Computed values

Calculations on a sheet of GeCrTe3 (+0.8% biaxial strain in its plane) with MACE-MPA-0+D3(BJ) (machine-learned potential) yield an elastic strain energy of 1.154 meV per atom and an average in-plane stress (tensile positive) of 0.559 N/m.
Calculations on YAgSTe (space group Pmm2) with AM05 (remark: doubtful: the gap is so narrow that the bands may be inverted) yield a CBM effective mass of 0.45 m0.
With DFT-LDA, we obtain for cubic CaTiO3 a calculated energy band gap of 1.82 eV. Experiment gives CaTiO3 (Pnma) a band gap of 3.2 eV (powder, 295 K, UV-vis absorption).
With AM05, we obtain for rock-salt SnSe (space group Fm-3m, cubic) a polycrystalline longitudinal sound velocity of 3.938 km/s, an isotropic aggregate VS of 2.273 km/s and a θD from the mean sound velocity of 252.4 K. In the lab, SnSe (Pnma) shows a longitudinal speed of sound of 2730 m/s, or 2.73 km/s (ultrasonic pulse echo) and a transverse speed of sound of 1250 m/s (ultrasonic pulse echo). In the lab, SnSe (phase not stated) shows a Debye temperature of 210 K (80 K).
Calculations on BaSrTi2O6 (space group P4/mmm) (+3.6% biaxial strain in the (110) plane) with DFT (PBEsol) yield a cell volume per atom of 12.8 Å³ per atom.
Calculations on monoclinic Ag5NiSn2 (space group Pm, monoclinic) ((100) in-plane biaxial strain of +0.5%) with DFT (PBE) yield an electronic DOS in a window of about ±0.2 eV centered on the Fermi energy of 0.410 states/eV per atom.
Calculations on orthorhombic Zn2Cd4SeTe5 (space group Pmm2, orthorhombic) ((010) in-plane biaxial strain of +1.6%) with DFT (PBEsol) yield a calculated lowest direct band-gap energy E_dir of 0.465 eV.
Calculations on orthorhombic Na9Si4 (space group Cmcm, orthorhombic) with DFT (PBEsol) yield a cell volume per atom of 23.5 Å³ per atom.
With LAK, we obtain for cubic MgYAuSn (space group F-43m, cubic) a calculated energy band gap of 0.00 eV.
With PET-OMat-S (machine-learned potential), we obtain for L10 NiFe (space group P4/mmm) (+0.5% biaxial strain in the (001) plane) an elastic strain energy of 0.361 meV per atom and a mean in-plane normal stress in the tension-positive convention of 1.021 GPa.
Calculations on Mg3CdZn2S6 (space group P3m1) with DFT (PBE) yield a cell volume per atom of 22.6 Å³ per atom.
Calculations on LiAgF2 (space group R-3m) with r2SCAN meta-GGA yield a hole effective mass (harmonic mean over directions) of 1.047 m0.
Calculations on Ba2RuNbO6 (space group P4/mmm) with SevenNet-l3i5 (machine-learned potential) yield a lowest Γ-point phonon frequency excluding acoustic modes (imaginary reported as negative) of 82.80 1/cm.
With DFT (PBEsol), we obtain for monoclinic ordered ScGa0.5Al0.5O3 (space group Cm, monoclinic) a formation energy of -2.98 eV atom⁻¹.
With DFT (PBE), we obtain for trigonal LaScO3 (space group P3m1, trigonal) a CBM effective mass of 1.04 m0.
With r2SCAN meta-GGA, we obtain for monoclinic ordered Sn0.5Ge0.5Te (space group C2/m, monoclinic) ((100) in-plane biaxial strain of +0.75%) a cell volume per atom of 30.0 Å³ per atom.